Calculated properties

When In₄CaSrSb₂As₂ (P2₁/m) is calculated with HSE06+D3, the theoretical smallest direct gap is 0.17 eV, the mass per unit volume is 5.68 g/cm3 and the energy above the convex hull of competing phases is 26 meV atom⁻¹.
When Al₂MgSe₄ (R3̄m) is calculated with hybrid DFT (HSE06), the theoretical smallest direct gap is 2.05 eV.
When scandium niobate (ScNbO₄) (I4₁md) is calculated with hybrid DFT (HSE06), the theoretical smallest direct gap is 4.36 eV and the theoretical SOC-corrected band gap is 4.18 eV. Experiment gives ScNbO4 (monoclinic wolframite-type, P2/c) a band gap of 4.8 eV (powder, UV-vis diffuse reflectance).
When SrPtO3 (Cmcm) is calculated with hybrid DFT (HSE06), the theoretical smallest direct gap is 2.89 eV, the mass per unit volume is 8.91 g/cm3 and the energy above the convex hull of competing phases is 21 meV atom⁻¹.
When FeV2O6 (C2/c) is calculated with r2SCANh, the theoretical smallest direct gap is 1.00 eV, the mass per unit volume is 3.42 g/cm3 and the energy above the convex hull of competing phases is 56 meV atom⁻¹.
We ran DFT (r2SCAN) on Nb₂MgO₄ (Pnnm) and found that its theoretical smallest direct gap is 1.68 eV.
We ran HSE06+D3 on As₆S₄ (P4̄m2) and found that its theoretical smallest direct gap is 2.06 eV, its mass per unit volume is 3.23 g/cm3 and its energy above the convex hull of competing phases is 288 meV atom⁻¹.
When gadolinium metaborate (GdB₃O₆) (P1̄) is calculated with hybrid DFT (HSE06), the theoretical smallest direct gap is 7.57 eV.